Task: estimate the DFT-PBE result for MgCu2O4 [I41/a] (at 3 GPa).
Answer: average volume per atom 9.8 Å³/atom

Task: estimate the DFT-PBE result for HgSrN [P42/mmc].
Answer: average volume per atom 22.6 Å³/atom

Q: What does r2SCAN+rVV10 give for orthorhombic AlRhMo₃Nb₃ [Pmm2, no. 25]?
A: The average volume per atom is 16.2 Å³/atom.

Q: What does SevenNet-l3i5 (machine-learned potential) give for orthorhombic Sn₂Ag₂Ni₃Cu [Pmm2, no. 25]?
A: The average volume per atom is 15.2 Å³/atom.

Q: What does DFT-PBE give for orthorhombic NbMnO₄ [Cmmm, no. 65] (remark: not the ground state)?
A: The average volume per atom is 11.6 Å³/atom.

Task: estimate the PET-OMAD-S (machine-learned potential) result for trigonal Mo₃W₂TaN₆ [P3m1, no. 156].
Answer: average volume per atom 11.8 Å³/atom

Task: estimate the DFT-PBE result for cubic Ta [Im-3m, no. 229].
Answer: average volume per atom 18.3 Å³/atom
In the lab, it shows a volume of 18.01 Å³/atom (diffraction).

Task: estimate the PET-OMAD-S (machine-learned potential) result for In2Ga3As5 [Imm2] (-2.4% biaxial strain in the (001) plane).
Answer: average volume per atom 24.2 Å³/atom

Task: estimate the PET-OMAD-S (machine-learned potential) result for Ca2LaCP [P4mm] (-1.5% biaxial strain in the (001) plane).
Answer: average volume per atom 24.3 Å³/atom

Q: What does PET-OMAD-S (machine-learned potential) give for trigonal In₂GaP₂As [P3m1, no. 156]?
A: The average volume per atom is 24.5 Å³/atom.

Task: estimate the SevenNet-0 (machine-learned potential) result for rutile SnO2 [P42/mnm] (+1% biaxial strain in the (110) plane).
Answer: average volume per atom 12.8 Å³/atom
Measurements on unstrained SnO2 (P42/mnm) find a volume of 11.91 Å³/atom (diffraction).

Task: estimate the DFT-r2SCAN result for monoclinic BaBiO3 [C2/m] (+0.5% uniaxial strain along [010]).
Answer: average volume per atom 16.6 Å³/atom
In the lab, unstrained BaBiO3 (C2/m) shows a volume of 16.35 Å³/atom (diffraction).

Task: estimate the MACE-MPA-0 (machine-learned potential) result for cubic AlGe₂TaO₆ [Fm-3m, no. 225].
Answer: average volume per atom 11.6 Å³/atom

Q: What does DFT-PBE give for orthorhombic Ni₅Co₄Fe₂Mn [Pmm2, no. 25] (+1.6% (001) biaxial strain)?
A: The average volume per atom is 11.3 Å³/atom.

Task: estimate the MACE-MPA-0 (machine-learned potential) result for rhombohedral Mn₃CdLi₂O₈ [R-3m, no. 166].
Answer: average volume per atom 11.8 Å³/atom

Q: What does r2SCAN+rVV10 give for orthorhombic MoWTa₂P₄ [Pmm2, no. 25]?
A: The average volume per atom is 15.0 Å³/atom.